Simulation summary

With HSE06 hybrid DFT, we obtain for ordered ScTe0.5S0.5 (space group P63/mmc, no. 194) a lowest zone-center optical phonon frequency (negative if imaginary) of 83.13 cm^-1.
Calculations on ScSbSe (space group P4/nmm, no. 129) with r2SCAN meta-GGA yield an electron-phonon resistivity at 300 K of 16.3 μΩ·cm.
Calculations on TiPtHg (space group P4/nmm, no. 129) (on the lattice of TiPtAu) with vdW-DF2 yield a N(E) within ~0.2 eV of E_F of 0.959 states/eV per atom.
With r2SCAN meta-GGA, we obtain for Al4CN2O (space group I-42m, no. 121) (at 6 GPa) (remark: without LO-TO splitting) an ω_max(Γ) of 870 cm^-1.
With DFT (PBEsol), we obtain for Pb3Sc4O9 (space group R-3, no. 148) a C13 of 71.99 GPa, a C33 of 250.3 GPa, a C44 of 40.72 GPa, a Voigt-Reuss-Hill Poisson ratio ν_VRH of 0.318, a polycrystalline longitudinal sound velocity of 5.380 km/s and a v_t (polycrystal) of 2.778 km/s.
With DFT (PBEsol), we obtain for RbGaGeBr5Cl (space group P1, no. 1) an orientationally averaged electronic relative permittivity ε_r,∞ of 3.663 and a n_∞ (orientational average) of 1.914.
Calculations on Y3TiN4 (space group Cmmm, no. 65) with r2SCAN meta-GGA yield an average volume per atom of 13.2 A^3/atom.
With r2SCAN meta-GGA, we obtain for Zn5S2Te3 (space group I-4m2) an a of 4.144 angstrom, a c of 28.76 angstrom, a ρ_calc of 5.203 g/cm³ and an average distance from each atom to its closest neighbor of 2.504 angstrom.
With PET-MAD-S 1.6 (machine-learned potential), we obtain for Si (space group Ia-3) (-1% biaxial strain in the (111) plane) an E(ε) − E(0) of 2.142 meV/atom and an average of the two in-plane principal stresses (tension taken as positive) of -1.944 GPa.
With r2SCAN meta-GGA, we obtain for ordered GeS1.5Te0.5 (space group Pm, no. 6) a N(E) within ~0.2 eV of E_F of 0.236 states/eV per atom.
With TM, we obtain for BaB2GeO6 (space group R-3, no. 148) (-0.75% uniaxial strain along [0001]) an average volume per atom of 11.7 A^3/atom.
With DFT (PBEsol), we obtain for InGa2B2Sb5 (space group R3m, no. 160) an elastic Debye temperature θ_D of 265.7 K.
Calculations on RhCuTe4 (space group P2/m, no. 10) (-1.6% uniaxial strain along [100]) with r2SCAN+D3(BJ) yield an average volume per atom of 24.4 A^3/atom.
With rVV10, we obtain for ZnSeSC2O6F6 (space group R3, no. 146) an average volume per atom of 13.6 A^3/atom.
Calculations on CSi3 (space group P3m1, no. 156) with r2SCAN meta-GGA yield an E_f of 0.29 eV atom⁻¹.
With optB86b-vdW, we obtain for Sc4P3Se (space group I4/mmm) a N(E) within ~0.2 eV of E_F of 0.238 states/eV per atom.
With r2SCAN+D3(BJ), we obtain for Sb2OSSe (space group C2/m, no. 12) an a of 11.23 angstrom, a b of 4.068 angstrom, a c of 10.28 angstrom, a ρ_calc of 5.396 g/cm³, an average distance from each atom to its closest neighbor of 2.308 angstrom and an angle β between the conventional lattice vectors a and c of 103.7 °.
Calculations on CsCl2 (space group I4/mmm, no. 139) (-1% uniaxial strain along [100]) with MACE-MPA-0 (machine-learned potential) yield an E(ε) − E(0) of 0.174 meV/atom and a uniaxial stress (+ tensile, − compressive) of -0.125 GPa.
With RPA@r2SCAN, we obtain for ordered ZrS0.5SeTe0.5 (space group P3m1, no. 156) an E_f of -1.44 eV atom⁻¹.
Calculations on Cs3RbSb2F10 (space group Amm2) with r2SCAN meta-GGA yield a maximum zone-centre vibrational frequency of the computational cell of 530.5 cm^-1 and an E_mix (ref. Rb2SbF5 and Cs2SbF5, both Cmcm) of 2.062 meV/atom.
Calculations on Sc2AlF9 (space group P-3m1, no. 164) (-1.6% biaxial strain in the (0001) plane) with r2SCAN+D3(BJ)-ATM yield an E(ε) − E(0) of 2.794 meV/atom and an average of the two in-plane principal stresses (tension taken as positive) of -1.923 GPa.
In the lab, unstrained Al5C3N (P63mc) shows a volume of 11.22 Å³/atom (diffraction). With DFT (PBEsol), we obtain for Al5C3N (space group P63mc, no. 186) (+2% biaxial strain in the (0001) plane) an average volume per atom of 11.7 A^3/atom.
With r2SCAN meta-GGA, we obtain for Sn3MnO (space group Pm-3m, no. 221) a N(E) within ~0.2 eV of E_F of 0.411 states/eV per atom, a spin polarization near the Fermi level of -18.19 % and a highest spin moment of any atom of 4.640 μ_B.
With PET-OMAD-S (machine-learned potential), we obtain for PbGaAlS4 (space group P4/nbm, no. 125) (remark: without LO-TO splitting) an ω_max(Γ) of 463 cm^-1.
Calculations on RuPd3 (space group Pm-3m, no. 221) with DFT-LDA yield a calculated energy gap of 0.00 eV.
With MACE-MPA-0 (machine-learned potential), we obtain for wolframite-type NiMoO4 (space group P2/c, no. 13) (remark: not the ground state) an average volume per atom of 11.1 A^3/atom.
Calculations on AlGa3N3P (space group Cm, no. 8) with DFT (PBEsol) yield an E_f of -0.49 eV atom⁻¹.
Calculations on SrAlAgSn2 (space group I-4m2, no. 119) with r2SCAN meta-GGA yield a ρ_calc of 5.888 g/cm³, an average distance from each atom to its closest neighbor of 2.959 angstrom, an a of 4.713 angstrom, a c of 11.68 angstrom and a mean bond length between the Al site and its 4 nearest neighbours of 2.793 angstrom.
Calculations on TiSnPtS6 (space group P3m1, no. 156) with HSE06+D3(BJ) yield a calculated minimum direct band gap of 1.018 eV.
Calculations on ordered CSi0.25Ge0.75 (space group R3m, no. 160) with r2SCAN meta-GGA yield an average volume per atom of 13.0 A^3/atom.
With DFT (PBEsol), we obtain for CdZn5SSe5 (space group Cm, no. 8) a v_t (polycrystal) of 2.203 km/s and an elastic Debye temperature θ_D of 259.6 K.
With MACE-MPA-0 (machine-learned potential), we obtain for Ti2NiGa (space group P4/mmm, no. 123) (remark: without LO-TO splitting) an ω_max(Γ) of 243 cm^-1.